Calculated properties

HSE gives the (010) surface plane of K2Ti2O5 (C2/m, No. 12) (t_film = 5.7 Å) a calculated minimum direct band gap of 5.167 eV.
DFT-LDA gives YBiV2O8 (I-4m2, No. 119) a calculated minimum direct band gap of 3.131 eV. Experiment gives Bi0.5Y0.5VO4 (alloy, I41/amd) a band gap of 2.7 eV (diffuse reflectance onset).